In experiments on MoGe2 (Pnma), the volume is 15.65 Å³/atom (diffraction). Within BEEF-vdW, beta-MoGe2 in I4/mmm is found to have a cell volume per atom of 15 Å^3/atom. Within SevenNet-0 (machine-learned potential), ordered In0.5Al0.5N in I-42d, tetragonal (-0.5% uniaxial strain parallel to [001]) is found to have a cell volume per atom of 13 Å^3/atom. Within r2SCAN+D3(BJ), Hf2Au3Li in P4mm is found to have a cell volume per atom of 18 Å^3/atom. Al5N4P in I-4m2 was studied in PET-OMat-S (machine-learned potential), where its cell volume per atom equals 12 Å^3/atom. Within HSE12s, Ge4TaV in C2/m, monoclinic (at 20 GPa) is found to have a cell volume per atom of 14 Å^3/atom. ordered CdS0.25Te0.75 in Amm2, orthorhombic was studied in PET-OMAD-S (machine-learned potential), where its cell volume per atom equals 32 Å^3/atom. In the lab, TeO3 (R-3c) shows a volume of 11.35 Å³/atom (diffraction). TeO3 in P6322 was studied in SG4, where its cell volume per atom equals 11 Å^3/atom. BaAu2GaIn in F222 was studied in r²SCAN, where its cell volume per atom equals 25 Å^3/atom. Within MACE-MPA-0 (machine-learned potential), IrO4Rb4 in C2/m, monoclinic is found to have a cell volume per atom of 23 Å^3/atom. In the lab, unstrained AlSb (F-43m) shows a volume of 28.86 Å³/atom (diffraction). aluminum antimonide (AlSb) in P6_3/mmc, hexagonal ((0001) plane strained biaxially by -1%) was studied in HSE06, where its cell volume per atom equals 23 Å^3/atom. Experiment gives RuHf (Pm-3m) a volume of 16.77 Å³/atom (diffraction). Within LDA, B2 RuHf in Pm-3m is found to have a cell volume per atom of 16 Å^3/atom. AsIn6P3Sb2 in P3m1, trigonal was studied in HISS, where its cell volume per atom equals 29 Å^3/atom. ordered In0.6Al0.4Sb0.6As0.4 in R3m, rhombohedral was studied in PBEsol, where its cell volume per atom equals 30 Å^3/atom. CrIn3Ni2O6 in C2/m, monoclinic was studied in r²SCAN, where its cell volume per atom equals 12 Å^3/atom. Within r²SCAN, Zn3SiGe2P6 in C2 is found to have a cell volume per atom of 20 Å^3/atom. Experiment gives AsCdNa (Pnma) a volume of 22.71 Å³/atom (diffraction). AsCdNa in F-43m, cubic was studied in PBEsol, where its cell volume per atom equals 23 Å^3/atom. Within SevenNet-0 (machine-learned potential), SiGe2S6 in Fdd2 (remark: doubtful: it relaxed to a cell whose proportions differ from the given one's by over 8%) is found to have a cell volume per atom of 30 Å^3/atom. Within GAM, Cd4Mg2SeTe5 in P3m1, trigonal is found to have a cell volume per atom of 36 Å^3/atom. PbSSeZn in P6_3mc, hexagonal (at 1 GPa) was studied in r2SCAN+rVV10, where its cell volume per atom equals 25 Å^3/atom. HfS6Se2Sn3 in C2/m, monoclinic was studied in PBEsol, where its cell volume per atom equals 24 Å^3/atom. Au3Br6CsK2 in C2/m, monoclinic was studied in r2SCAN+SOC, where its cell volume per atom equals 48 Å^3/atom. C3Si2Sn in Imm2, orthorhombic was studied in PBEsol, where its cell volume per atom equals 12 Å^3/atom. When unstrained AgAlS2 (P3m1) is measured, the volume is 18.14 Å³/atom (diffraction). Within HSE06, silver aluminum disulfide (AgAlS2) in R-3m, rhombohedral (-1.2% uniaxial strain parallel to [1-100]) is found to have a cell volume per atom of 20 Å^3/atom. Within HSE06+D3(BJ), LuFBr2 in Immm is found to have a cell volume per atom of 27 Å^3/atom. beryllium selenide (BeSe) in P4_2/mnm, tetragonal (-1% uniaxial strain parallel to [001]) was studied in PBEsol0, where its cell volume per atom equals 17 Å^3/atom. Within r2SCAN+rVV10, Ir7Ti in Fm-3m, cubic is found to have a cell volume per atom of 14 Å^3/atom. Ag2GeHgTe4 in I-4, tetragonal was studied in r²SCAN, where its cell volume per atom equals 32 Å^3/atom. Within r²SCAN, BaCa2P2 in P-3m1, trigonal is found to have a cell volume per atom of 31 Å^3/atom. Within PBEsol, In4AlAsSb4 in R3m is found to have a cell volume per atom of 32 Å^3/atom. Within GFN1-xTB (tight binding), ordered Ga0.4Al0.6As in Cm, monoclinic (at 4 GPa) is found to have a cell volume per atom of 21 Å^3/atom. Within SOGGA, MgAu2Al in P63/mmc is found to have a cell volume per atom of 17 Å^3/atom. Within PET-OMAD-S+D3(BJ) (machine-learned potential), GaS2Sb3Se2Te2 in Cm, monoclinic is found to have a cell volume per atom of 25 Å^3/atom.